AM05 run on PdNb (P4/mmm, #123) finished: atomic volume = 16 Å³/atom
r2SCAN-L run on LiZrCoSi (F-43m), on the lattice of LiZrIrSi (remark: doubtful) finished: electron effective mass m* = 2.86 m_e
SevenNet-l3i5 (machine-learned potential) run on RuSr3O6 (R-3, #148) finished: bulk modulus K = 90 GPa
r²SCAN run on Ta3B2 (P4/mbm, #127), uniaxial [100] strain of +1% finished: atomic volume = 13 Å³/atom
r²SCAN run on 2H-indium arsenide, (10-10) in-plane biaxial strain of +0.8% finished: c lattice constant = 7.140 Å, volumetric mass density = 5.471 g/cc, average nearest-neighbor distance = 2.646 Å, minimum first-shell distance around As = 2.646 Å, maximum first-shell bond length around arsenic = 2.666 Å, lattice strain perpendicular to the (10-10) planes = -0.568 % [observed: InAs (P63mc): a = 4.274, c = 7.025 Å (nanostructure, X-ray diffraction); unstrained InAs (F-43m): density = 5.66 g/cm³ (300 K)]
HLE16 run on ordered Sc0.5Ga0.5YN2 (Cmmm, #65) finished: directional harmonic mean hole mass ⟨1/mh*⟩⁻¹ = 0.449 m_e
rVV10 run on AgSb2Br12 (P-1, #2) finished: electronic DOS in a window of about ±0.4 eV centered on the Fermi energy = 0.644 states/eV per atom, Voigt–Reuss–Hill shear modulus = 6.98 GPa, VRH Young's modulus = 18.70 GPa, polycrystalline Poisson's ratio ν (Hill average) = 0.339
M06-2X run on ordered Ga0.125Al0.875P0.25As0.75 (Pm, #6), (100) in-plane biaxial strain of +2% finished: calculated electronic band gap = 4.0 eV
GGA-PBEsol run on Co2VNb3Si4 (C2, #5) (remark: without LO-TO splitting) finished: highest Γ-point phonon frequency = 506 cm^-1
PBEsol+D3(BJ) run on Cu2GeS3 (copper germanium sulfide) (Imm2, #44), external pressure of 10 GPa finished: electronic DOS in a window of about ±0.2 eV centered on the Fermi energy = 0.050 states/eV per atom
r2SCAN-L run on NiCoHfSi3 (R3m, #160), (0001) in-plane biaxial strain of +1.5% finished: electronic DOS in a window of about ±0.2 eV centered on the Fermi energy = 0.348 states/eV per atom
r²SCAN run on MgGeS2 (P4/mmm) finished: E_f = -0.9 eV per atom
optB86b-vdW+SOC run on Rh4LaCaGe4 (P4/mmm, #123) finished: electronic DOS in a window of about ±0.2 eV centered on the Fermi energy = 0.447 states/eV per atom
HSE run on Nb2ReS3Se3 (Cm) finished: electronic DOS in a window of about ±0.2 eV centered on the Fermi energy = 0.290 states/eV per atom
r²SCAN run on Y3La5Sb8 (R-3m, #166), (0001) in-plane biaxial strain of +0.75% finished: strain energy = 1.047 meV/atom, half-trace of the in-plane stress tensor (compression negative) = 0.693 GPa
HSE06+BSE run on AlLuZnSe4 (I-4, #82) finished: reflectance (589 nm) = 20.31 %, refractive index at 589 nm = 2.641
r2SCAN+rVV10 run on Ti2Re2S7Se (P3m1), at 2 GPa finished: electronic DOS in a window of about ±0.4 eV centered on the Fermi energy = 0.532 states/eV per atom, spin polarisation near the Fermi level = 23.56 %, largest atomic spin magnetic moment = 0.696 μ_B
HSE06+D3(BJ) run on C6H6F8O6 (C2/c), at 2 GPa finished: calculated electronic band gap = 6.5 eV
PET-OMat-S (machine-learned potential) run on Al6Cu5 (Immm, #71) finished: min. optical phonon freq. at Γ (imag. as negative) = 59.79 cm^-1
GW (G0W0@PBE) run on C14H10Br2 (P21/c), at 0.5 GPa finished: calculated direct band gap = 5.700 eV
HSE run on MnCu2GeS4 (I-42m, #121) finished: largest atomic spin magnetic moment = 4.444 μ_B [observed: MnCu2GeS4 (Pmn21): ordered moment = 4.3 μB (for Mn, neutron diffraction)]
r²SCAN run on Y2CuGe6 (Amm2), +1% uniaxial strain along [010] finished: atomic volume = 20 Å³/atom
TM run on Cr4Al11 (P-1), +3.6% uniaxial strain along [100] finished: electronic DOS in a window of about ±0.4 eV centered on the Fermi energy = 0.450 states/eV per atom, spin polarisation near the Fermi level = -39.68 %, largest atomic spin magnetic moment = 1.764 μ_B
GGA-PBEsol run on KHSe (Cc) finished: electron effective mass m* = 0.45 m_e